| Crystal | Symmetry | System | Method | Remark | Result | lab value |
|---|---|---|---|---|---|---|
| Pt | Fm-3m | (311) surface, 3.5 Å film | HSE12s | - | calculated band gap 0.00 eV | bulk Pt (Fm-3m): band gap = 0 eV (a metal, no gap) |
| MoWS4 | Cmm2, #35 | 2D sheet, 1 ML | HSE06+D3(BJ) | - | ionization energy 6.25 eV | - |
| full-Heusler Mn2TiGe | Fm-3m, #225 | (110) face, thickness t = 6.1 Å | r²SCAN | doubtful | density of states within about 0.2 eV of the Fermi level 0.619 states/eV per atom; spin polarisation near the Fermi level -27.52 %; largest spin moment on one atom 2.975 μB | - |
| SnVS4 | P2_1/c, #14 | (001) face, thickness t = 12.4 Å | PET-OMat-S (machine-learned potential) | - | surface energy 0.13 J/m2 | - |
| YScAs | P4/nmm | (101) surface, 7.2 Å film | HSE | doubtful: it includes the strain energy of another functional's geometry | surface energy 1.57 J/m2 | - |
| AlCuSTe | Cc, #9 | Bi atom occupying a Te lattice site, substituted fraction x = 1/8 | GGA-PBEsol | - | calculated widest gap near the Fermi level 0.965 eV; calculated gap between filled and empty levels 0.035 eV | - |
| TaBa2S2Se2 | I4/mmm, #139 | (100) face, thickness t = 7.2 Å | rev-vdW-DF2 | - | density of states within about 0.2 eV of the Fermi level 0.492 states/eV per atom | - |
| WTa2HfC4 | R3m, #160 | vanadium atom occupying a Hf lattice site (site 1 of 2), 16.7% V doping | GGA-PBEsol | - | density of states within about 0.4 eV of the Fermi level 0.315 states/eV per atom | - |
| Ti4HfN5 | Immm, #71 | (010) face, thickness t = 8.6 Å | GGA-PBEsol | - | surface energy 1.58 J/m2 | - |
| K3Cl2I | P-3m1 | (11-20) surface, 9.2 Å film | r²SCAN+D3(BJ) | - | electron affinity 1.15 eV | - |
| Al6Ag | I4/mmm, #139 | neutral Al vacancy (site 1 of 3), 35-atom supercell, Ag-rich conditions | PET-MAD-S 1.6 (machine-learned potential) | - | defect formation energy 0.74 eV | - |
| Rh2DySi2 | I4/mmm, #139 | - | GGA-PBEsol | - | largest spin moment on one atom 4.726 μB | ordered moment = 9.9 μB (for Dy, give or take 1, below 52 K, by neutron diffraction, on a powder) |